Calculated properties

formula  space group  system  method  result  lab value
ThSb₂ (thorium diantimonide)  P4/nmm, no. 129  (110) biaxial strain, ε = +0.75%  r2SCAN  V/N 30.2 Å³/atom  unstrained ThSb2 (P4/nmm): volume 28.97 Å³/atom (diffraction)
ReB₄ (rhenium tetraboride)  Immm, no. 71  -  PBE  DOS near EF (about ±0.2 eV) 0.209 states/eV per atom  -